| crystal | space group | system | method | remark | result | measured |
|---|---|---|---|---|---|---|
| Ag₂HfWS₆ | No. 146 | - | r²SCAN | - | mh* (harmonic average over directions) 0.794 mₑ | - |
| HfNb₂CN₂ | No. 156 | - | SevenNet-0 (machine-learned potential) | - | second-order elastic constant C44 131.2 GPa; polycrystalline Poisson's ratio ν (Hill average) 0.360; longitudinal sound velocity vl (polycrystalline) 6.718 km s⁻¹; polycrystalline transverse sound velocity 3.145 km s⁻¹; Debye temperature from elastic wave velocities 467.8 K | - |
| Hf₅SiN₈ | No. 82 | - | PET-MAD-S 1.6 (machine-learned potential) | - | formation energy -1.62 eV atom⁻¹ | - |
| YSi₂TaO₈ | No. 119 | - | SevenNet-0 (machine-learned potential) | - | bulk modulus K 198 GPa | - |
| La2NiSiO6 | P4/mmm | - | r²SCAN | not the ground state | net magnetization 0.20 μB/atom | - |
| SiSb₂ | No. 205 | - | GGA-PBEsol | - | density 6.177 g cm⁻³; mean nearest-neighbor separation 2.752 Å; a 6.635 Å; avg. NN distance at the Sb site (4 neighbors) 2.778 Å | - |
| MgZn₃Se₄ | No. 25 | - | PBE+D3(BJ) | - | mean atomic volume 24.1 Å³/atom | - |
| Hf₃ZrO₈ | No. 25 | +3% biaxial strain in the (010) plane | GGA-PBEsol | - | computed direct gap Eg,dir 4.391 eV | - |
| rocksalt indium nitride | No. 225 | - | GGA-PBEsol | - | Debye temperature from elastic wave velocities 498.6 K | InN (wurtzite, P63mc): Debye temperature = 660 K (calorimetric, calorimetry) |
| 4H-SiC | P63mc | started as P63mc (form 2) | GFN1-xTB (tight binding) | - | mean atomic volume 11.3 Å³/atom | SiC (R3m): volume = 10.36 Å³/atom (diffraction) |
| magnetite (iron(II,III) oxide) | - | +1.6% biaxial strain in the (001) plane | GGA-PBEsol | - | net magnetization 0.57 μB/atom | unstrained Fe3O4 (magnetite, Fd-3m): saturation moment per atom = 0.586 μB (0 K) |
| IrRhCo₂ | No. 8 | +2% uniaxial strain along [010], other dimensions held | GGA-PBEsol | - | density of states N(E) averaged over approximately EF ± 0.2 eV 1.467 states/eV per atom; ⟨vF⟩ 2.980 10⁵ m/s; electron spin polarization in an energy window around EF -6.54 %; maximum atom-resolved spin moment 1.310 μB; strain energy Es 6.985 meV atom⁻¹; uniaxial stress (tension positive) 9.102 GPa | - |
| Si₂CGe | No. 156 | - | DFT-LDA | - | mean atomic volume 14.6 Å³/atom | - |
| HZO | No. 115 | +1% uniaxial strain along [110] | GGA-PBE | doubtful | mh* (harmonic average over directions) 1.520 mₑ | - |
| NaIO2F2 | Cmcm | +2.4% biaxial strain in the (010) plane | DFT-LDA | - | computed E_gap 4.16 eV | - |
| NiFe | R-3m | - | GGA-PBEsol | - | density of states N(E) averaged over approximately EF ± 0.2 eV 0.915 states/eV per atom; ⟨vF⟩ 3.450 10⁵ m/s; electron spin polarization in an energy window around EF -43.61 %; maximum atom-resolved spin moment 2.382 μB | Fe0.5Ni0.5 (alloy, Fm-3m): ordered moment = 2.6 μB (for Fe, neutron diffraction and magnetometry) |
| Pb2TiMnO6 | P4/mmm | - | AM05 | doubtful: it includes the strain energy of another functional's geometry | formation energy -1.91 eV atom⁻¹ | - |
| Pb2CrGaO5 | Ima2 | - | PBE+U | - | net magnetization 0.00 μB/atom | - |
| A15 niobium-germanium | - | +2% biaxial strain in the (110) plane | TPSS | - | density of states N(E) averaged over approximately EF ± 0.2 eV 1.208 states/eV per atom | - |
| WMoS₃Te | No. 156 | +1.5% shear strain between [1-100] and [0001] | PBE+D3(BJ) | - | computed direct gap Eg,dir 1.254 eV | - |
| NbW2ReS8 | Pmm2 | +1.6% uniaxial strain along [001], other dimensions held | HSE06@PBE | - | computed direct gap Eg,dir 1.751 eV | - |
| zinc-blende GaP | F-43m | - | r²SCAN | - | formation energy -0.51 eV atom⁻¹ | formation enthalpy = -102 kJ/mol (cubic) |
| wurtzite LiBr | P63mc | - | PET-MAD-S 1.6 (machine-learned potential) | - | mean atomic volume 24.9 Å³/atom | LiBr (Fm-3m): volume = 20.81 Å³/atom (diffraction) |
| MgSn₇O₈ | No. 160 | - | GGA-PBEsol | doubtful: the gap is so narrow that the bands may be inverted | electron band mass 0.55 mₑ | - |
| MoO3 | - | sheet, -1.6% biaxial strain in its plane | GGA-PBE | - | electron affinity (EA) 6.75 eV | - |
| Ni₃CuAl | No. 198 | - | GGA-PBE | - | maximum atom-resolved spin moment 0.000 μB | - |
| SiGe | No. 40 | +1.6% uniaxial strain along [100] | DFT-LDA | - | mean atomic volume 21.3 Å³/atom | - |
| Mo₂SSe₃ | No. 156 | -1.5% biaxial strain in the (0001) plane | HSE06@PBE | - | computed E_gap 1.14 eV | - |
| CoPt2NiV4 | Pm | - | GGA-PBE | - | net magnetization 0.42 μB/atom | - |
| ilmenite sodium niobate | - | - | GGA-PBEsol | - | computed E_gap 4.11 eV | NaNbO3 (Pbcm): band gap = 3.4 eV (photoconductivity) |
| CuGaW2O8 | P2 | - | GGA-PBEsol | - | electron band mass 1.55 mₑ | - |
| β-lead(II) oxide | - | +6.75% shear strain between [001] and [100] | PBE+D3(BJ) | - | electron band mass 0.32 mₑ | - |